Computed values

crystal, symmetry, functional, remark, net spin moment [μB per atom], experiment
CoCO3, R-3c, r2SCAN0, in its own antiferromagnetic order, 0.00, -
GdSi, Pnma, LAK, in its own antiferromagnetic order, 0.00, "saturation moment per atom 3.65 μB (single crystal, in a saturating field, 4.2 K, pulsed-field magnetization up to 40 T)"
C16 Zr₂Ni, I4/mcm, r2SCAN, -, 0.00, -
Cr2GeC MAX phase, P63/mmc, BEEF-vdW, in its own antiferromagnetic order, 0.00, -
hcp Tb, P63/mmc, vdW-DF3-opt2, 4f moments left out, 0.00, "saturation moment per atom 9.34 μB (hcp, 0 K)"
Ba₂CoWO₆, Fm3̄m, r2SCAN0, -, 0.30, "saturation moment per atom 0.21 μB (in a saturating field, 1.6 K, pulsed-field magnetization)"
B2 YRh, Pm3̄m, HSE06, -, 0.00, -
Heusler Co₂TiAl, Fm3̄m, r2SCAN0, in its own antiferromagnetic order, 0.00, "saturation moment per atom 0.1875 μB (5 K, SQUID magnetometry)"
chromic fluoride, R3̄c, AM05, in its own antiferromagnetic order, 0.00, -
FeTe₂O₅Br, P2₁/c, revPBE, it relaxed far from the starting structure; in its own antiferromagnetic order, 0.00, -
La₅Ge₃, P6₃/mcm, LAK, -, 0.11, -
cubic vanadium(II) oxide, -, PBEsol, in its own antiferromagnetic order, 0.00, -
L21-Ni₂TiAl, -, HSE06, -, 0.16, -
α-TiPt, -, revTPSS, -, 0.00, -
beta-triniobium octabromide, -, r2SCAN+D3, in its own antiferromagnetic order, 0.00, -
B2 ruthenium monoaluminide, -, PBE+D3, -, 0.00, -
PrNi₅, P6/mmm, revPBE, 4f moments left out, 0.26, -
honeycomb sodium iridate, -, r2SCAN, in its own antiferromagnetic order, 0.00, -
hexagonal holmium manganite, P6₃cm, r2SCAN+D4, 4f moments left out, 0.27, -
GdAg₂, I4/mmm, r2SCAN+rVV10, in its own antiferromagnetic order, 0.00, -
A15 triniobium germanide, -, RPBE, -, 0.00, -
beta-sodium ferrite, -, PBE+D3, in its own antiferromagnetic order, 0.00, "NaFeO2 (R-3m): saturation moment per atom 1.25 μB (in a saturating field, pulsed-field magnetization to 25 T)"
neodymium orthoferrite (NdFeO₃), -, optB88-vdW, in its own antiferromagnetic order; 4f moments left out, 0.00, -
Fe2GeO4, Fd-3m, revPBE+D3, D3 may have made this false, 1.14, -